{"formula": "tetragonal Fe₆PdNi", "sg": "P4/mmm", "case": "(001) plane strained biaxially by -1.5%", "xc": "optB88-vdW", "calculated electronic band gap [eV]": 0.00}
{"formula": "rhombohedral Co₄NiSi₁₀", "sg": "R-3m", "case": "(0001) plane strained biaxially by +1%", "xc": "SevenNet-0 (machine-learned potential)", "volume per atom [Å³ per atom]": 13.0}
{"formula": "cubic ordered BaZr₀.₅Ti₀.₅O₃", "sg": "Fm-3m", "case": "(001) plane strained biaxially by +1.5%", "xc": "rigid-ion Morse (force field)", "volume per atom [Å³ per atom]": 13.9}
{"formula": "rhombohedral ordered NiGe₀.₂₅Si₀.₇₅", "sg": "R3", "case": "(10-10) plane strained biaxially by +3%", "xc": "DFT-LDA", "DOS within ~0.2 eV of EF [states/eV per atom]": 0.398}
{"formula": "rhombohedral CdSnO₃ (cadmium metastannate)", "sg": "R32", "xc": "DFT (PBEsol)", "volume per atom [Å³ per atom]": 13.0}
{"formula": "orthorhombic TaNb₂VO₁₀", "sg": "Amm2", "xc": "PET-OMat-S+D3(BJ) (machine-learned potential)", "volume per atom [Å³ per atom]": 16.7}
{"formula": "marcasite-type ruthenium diantimonide", "case": "(100) plane strained biaxially by -0.75%", "xc": "PET-OMat-S (machine-learned potential)", "volume per atom [Å³ per atom]": 21.6, "experiment": "unstrained RuSb2 (Pnnm): volume 21.05 Å³/atom (diffraction)"}
{"formula": "rhombohedral ordered Sc₀.₄In₀.₄Ga₀.₂N", "sg": "R3m", "case": "(0001) plane strained biaxially by +1%", "xc": "revPBE", "direction-averaged hole mass mh (harmonic mean) [mₑ]": 0.464}
{"formula": "T2-phase sodium niobate", "xc": "HSE06@PBE", "calculated min. direct gap [eV]": 3.806, "experiment": "NaNbO3 (Pbcm): smallest direct gap 4.45 eV (295 K, spectroscopic ellipsometry)"}
{"formula": "w-boron nitride", "sg": "P6₃mc", "case": "(0001) plane strained biaxially by +2%", "xc": "PBE+D3(BJ)", "volume per atom [Å³ per atom]": 6.1, "experiment": "unstrained BN (F-43m): volume 5.91 Å³/atom (diffraction)"}
{"formula": "hexagonal Pb₅HgTe₆", "sg": "P-6m2", "xc": "MACE-MPA-0 (machine-learned potential)", "minimum optical phonon frequency ω_min at the Γ point (imaginary modes negative) [1/cm]": 17.44}
{"formula": "TaZr2CGe2", "sg": "P3m1", "xc": "DFT (PBE)", "DOS within ~0.2 eV of EF [states/eV per atom]": 0.725}
{"formula": "tetragonal Tl-2201", "xc": "DFT (PBEsol)", "a [Å]": 3.830, "lattice constant c [Å]": 23.47, "ρ_calc [g/cm3]": 8.131, "average nearest-neighbour interatomic distance [Å]": 2.117, "smallest first-neighbour distance of copper [Å]": 1.915, "largest Cu–ligand distance in the first coordination shell [Å]": 1.915, "experiment": "a = 3.86, c = 23.22 Å (tetragonal Tl-2201), density 8.06 g/cm³"}
{"formula": "tetragonal KScAg₄O₄", "sg": "I-4m2", "case": "P = 5 GPa", "xc": "DFT-LDA", "average electron effective mass [mₑ]": 0.31}
{"formula": "AlInGa2O6", "sg": "P-3m1", "xc": "DFT (PBE)", "remark": "without LO-TO splitting", "highest optical phonon frequency at Γ [1/cm]": 659}
{"formula": "tetragonal YNbO₄ (yttrium niobate)", "sg": "P-4m2", "xc": "DFT (PBE)", "volume per atom [Å³ per atom]": 11.6, "experiment": "YNbO4 (C2/c): volume 12.36 Å³/atom (diffraction)"}
{"formula": "monoclinic Mn₃WP₂As₂", "sg": "Pm", "case": "(001) plane strained biaxially by +2.4%", "xc": "PET-OMat-S (machine-learned potential)", "volume per atom [Å³ per atom]": 14.4}
{"formula": "LiNbO3-type lithium tantalate", "case": "(0001) plane strained biaxially by +2.25%", "xc": "PET-MAD-S 1.6+D3(BJ) (machine-learned potential)", "minimum optical phonon frequency ω_min at the Γ point (imaginary modes negative) [1/cm]": 136.0}
{"formula": "hcp titanium", "case": "uniaxially strained by +1.5% along [11-20]", "xc": "GFN1-xTB (tight binding)", "volume per atom [Å³ per atom]": 18.4, "experiment": "unstrained Ti (P63/mmc): volume 17.66 Å³/atom (diffraction)"}
{"formula": "cubic Ag₃In", "sg": "Pm-3m", "case": "constrained to the Cd₃In lattice", "xc": "DFT (PBEsol)", "calculated electronic band gap [eV]": 0.00}
{"formula": "monoclinic ordered Ga₀.₂₅In₀.₂₅Al₀.₅N", "sg": "P2/m", "xc": "DFT (PBEsol)", "volume per atom [Å³ per atom]": 9.7}
{"formula": "tetragonal TiAgAl₂", "sg": "P4/mmm", "case": "P = 6 GPa", "xc": "DFT (PBE)", "volume per atom [Å³ per atom]": 15.5}
{"formula": "tetragonal La₂MnSb₄", "sg": "P-4m2", "case": "+5.4% [100]/[001] shear strain", "xc": "PET-OMat-S (machine-learned potential)", "energy difference ΔE with respect to the unstrained lattice [meV per atom]": 8.129, "shearing stress [GPa]": 1.649}
{"formula": "Ca3Au8", "sg": "Im-3m", "case": "at 3 GPa", "xc": "MACE-MPA-0 (machine-learned potential)", "volume per atom [Å³ per atom]": 22.0}